Computed values

FeSi-type RuSi in P213, (001) surface, 4.7 Å film; GGA-PBE; mean nearest-neighbor separation 2.395 angstrom; height difference between the highest and lowest nuclei in the film 3.026 angstrom; closest atom–atom distance 2.392 angstrom
ordered W0.75Mo0.25Si2 in No. 71, V_Si^0 center (site 2 of 3), 36-atom supercell, referenced to the pure elements; GGA-PBE; E_form 2.5 eV
Ca4Se3O in No. 221; GGA-PBEsol; average volume per atom 23 Å^3/atom
CoNiGe2 in No. 26; PET-MAD-S 1.6 (machine-learned potential); average volume per atom 13 Å^3/atom
Mg3Zn3Se5O in No. 146, V_Se^0 center (site 2 of 3), 24-atom supercell, referenced to the pure elements; GGA-PBEsol; E_form 3.1 eV
alpha-platinum dioxide in No. 186, 2D slab, 2L; PBE+D3(BJ); ionisation energy 7.0 eV
ordered Ga0.5Al0.5P(11-20) in No. 156, slab thickness = 11.5 Å; GGA-PBEsol (remark: doubtful: it includes the strain energy of another functional's geometry); surface energy per unit area 0.9 J m-2
beta-molybdenum ditelluride, 2D slab, thickness 1 layer; WC (remark: doubtful: it includes the strain energy of another functional's geometry); heat of formation -0.2 eV atom⁻¹
SnSTe in F-43m, (001) surface, 11.3 Å film; PET-MAD-S 1.6 (machine-learned potential); surface energy per unit area 0.2 J m-2
orthorhombic magnesium silicon nitride(010) in No. 33, slab thickness = 6.5 Å; PBE+D3(BJ) (remark: doubtful: it includes the strain energy of another functional's geometry); surface energy per unit area 2.4 J m-2
HfNi4AsP in No. 65; r²SCAN; heat of formation -0.7 eV atom⁻¹
Hf4PtCd(100) in No. 12, slab thickness = 11.3 Å; r²SCAN; density of states within about 0.2 eV of the Fermi energy 0.960 states/eV per atom
Pb3Se2Te(100) in No. 71, slab thickness = 4.5 Å; PW91 (remark: doubtful: it includes the strain energy of another functional's geometry); surface energy per unit area 0.2 J m-2
ZrSnN2Cl2 in No. 12; LAK; conduction-band effective mass 0.67 m_0
TlAlSSe in No. 160, Al_Se^0 center, 28-atom supercell, referenced to the pure elements; PET-OMat-S (machine-learned potential); E_form 3.1 eV
HfTiNbN3(110) in No. 107, slab thickness = 6.6 Å; GGA-PBEsol; density of states within about 0.2 eV of the Fermi energy 0.456 states/eV per atom
gallium phosphide(110), slab thickness = 13.5 Å; GGA-PBE; surface energy per unit area 0.7 J m-2 [experiment: surface energy 1.5 J/m² (single crystal, (110) face, indentation bend fracture)]
LaCo2Ge2 in No. 139; GGA-PBE; a-axis lattice constant 4.069 angstrom; cell length c 10.45 angstrom [experiment: a = 4.11, c = 10.26 Å (powder X-ray diffraction)]
TaNbC2 in P4/mmm, (110) surface, 6.6 Å film; DFT-LDA; surface energy per unit area 1.9 J m-2
TiSnO4(100) in No. 119, slab thickness = 3.8 Å; HSE03; computed Eg 4.2 eV
NaSnN(11-20) in No. 186, slab thickness = 8.3 Å; GGA-PBEsol; ionisation energy 3.5 eV
Sb2Se2Te in No. 166, V_Te^0 center, calculated in a cell of 35 atoms; PBE+D3; computed gap between the highest occupied and lowest unoccupied levels 0.000 eV
LaCuSb2 in P4/nmm, (100) surface, 6.6 Å film; r²SCAN (remark: doubtful); density of states within about 0.2 eV of the Fermi energy 0.474 states/eV per atom
VW2CN2 in No. 38; GGA-PBEsol; density of states within about 0.2 eV of the Fermi energy 0.341 states/eV per atom